Computed values

Calculations on TaNbO$_{5}$ [P2$_{1}$/m, #11] with PBE yield a volume of 14.1 Å³/atom. Calculations on Ni8In3Bi [P-6m2] (at 6 GPa) with SevenNet-0 (machine-learned potential) yield a volume of 13.9 Å³/atom. With PET-MAD-S 1.6 (machine-learned potential), we obtain for Y2ScNb [Pmm2] a volume of 26.0 Å³/atom. With revPBE, we obtain for Si2CGe [P3m1] a volume of 15.9 Å³/atom. With PBEsol, we obtain for Sc$_{2}$GaAlO$_{6}$ [P-6m2, #187] ((11-20) biaxial strain, ε = -3.6%) a volume of 10.3 Å³/atom. Calculations on Co2AlNi [Pmmm] with EAM (force field) yield a volume of 12.3 Å³/atom. With r2SCAN, we obtain for L10 NiFe a volume of 11.1 Å³/atom. As measured, it has a volume of 11.49 Å³/atom (diffraction). Calculations on SnGeN$_{2}$ [Ima2, #46] ((010) biaxial strain, ε = +1.5%) with PBE yield a volume of 14.7 Å³/atom. Calculations on tetragonal hafnium oxide (uniaxial strain ∥ [100]: +3%) with PET-OMAD-S (machine-learned potential) yield a volume of 11.0 Å³/atom. Measurements on unstrained HfO2 (P21/c) find a volume of 11.53 Å³/atom (diffraction). Calculations on MgSn5O6 [Pm] (at 2.5 GPa) with r2SCAN+D3(BJ) yield a volume of 16.9 Å³/atom. Calculations on LiPSe$_{2}$ [Cm, #8] with r2SCAN yield a volume of 20.7 Å³/atom. Calculations on TaWMo$_{2}$P$_{4}$ [P-6m2, #187] with PBEsol yield a volume of 17.8 Å³/atom. With r2SCAN+D3(BJ), we obtain for In3GaTe2Se2 [P3m1] (-2% uniaxial strain along [1-100]) a volume of 31.1 Å³/atom. With PBEsol, we obtain for HfMoFe$_{2}$Sb$_{2}$ [R3m, #160] ((0001) biaxial strain, ε = +0.5%) a volume of 17.2 Å³/atom. With PBE+D3(BJ), we obtain for K$_{4}$AsF [R-3m, #166] a volume of 29.3 Å³/atom. With GFN1-xTB (tight binding), we obtain for MoSeS (molybdenum sulfide selenide) [P-6m2, #187] (remark: doubtful: it relaxed to a cell whose proportions differ from the given one's by over 8%) a volume of 19.1 Å³/atom. With PBEsol, we obtain for RuIr [P4/mmm, #123] a volume of 13.7 Å³/atom. Calculations on FePd (iron palladium) [Pm-3m, #221] with PBE (remark: not the ground state) yield a volume of 14.2 Å³/atom. Calculations on PtNi$_{3}$GeSi$_{3}$ [Pm, #6] with PET-OMat-S (machine-learned potential) yield a volume of 13.3 Å³/atom. Calculations on Ga$_{2}$PAs [P3m1, #156] with PBE yield a volume of 22.3 Å³/atom. Calculations on TiTa$_{2}$Co$_{9}$ [P4/mmm, #123] (at 10 GPa) with EAM (force field) yield a volume of 11.9 Å³/atom. Calculations on Nb$_{2}$VN$_{3}$ [C2/m, #12] ((001) biaxial strain, ε = +2%) with PET-OMat-S (machine-learned potential) yield a volume of 10.5 Å³/atom. With PBEsol, we obtain for Sc$_{5}$B$_{2}$N$_{7}$ [R3m, #160] a volume of 11.9 Å³/atom. With rigid-ion Morse (force field), we obtain for K2NiF4-type strontium orthostannate [I4/mmm, #139] ((001) biaxial strain, ε = +0.5%) a volume of 15.1 Å³/atom.